DFT results

DFT (PBEsol) predicts that a neutral vacancy on the Cu sublattice (site 2 of 4) in gold copper iodide (AuCu2I3) (P3m1) (relative to the pure elements, supercell of 36 atoms) has a formation energy of -0.22 eV.
DFT (PBEsol) predicts that Y2Sc2AlInN6 (C2) has an electron effective mass of 0.37 m_e.
DFT-LDA gives MgCdSTe (P3m1) a volume of 27.9 Å³/atom.
DFT (PBEsol) predicts that a (11-20)-oriented BAlNP surface (R3m) (thickness t = 9.5 Å) has an ionization potential of 5.05 eV.
revTPSS predicts that the neutral H interstitial in MnPS3 (manganese thiophosphate) (C2/m) (30-site supercell) (remark: doubtful) has a net spin moment of the cell of 0.020 μB and a largest spin moment on one atom of 4.151 μB.
Experiment gives Mo2S3Se (alloy, P63/mmc) an optical gap of 1.79 eV (1 layer, photoluminescence). PBE0@PBE predicts that Mo2S3Se (Pmn21) has a calculated widest gap near the Fermi level of 1.918 eV and a calculated gap between filled and empty levels of 1.918 eV.
DFT (PBEsol) predicts that TaNbO5 (Pmc21) has a calculated band gap of 1.84 eV.
optB88-vdW gives a (100)-oriented MnP-type nickel monosilicide surface (Pnma) (thickness t = 10.3 Å) a density of states within about 0.2 eV of the Fermi level of 0.409 states/eV per atom.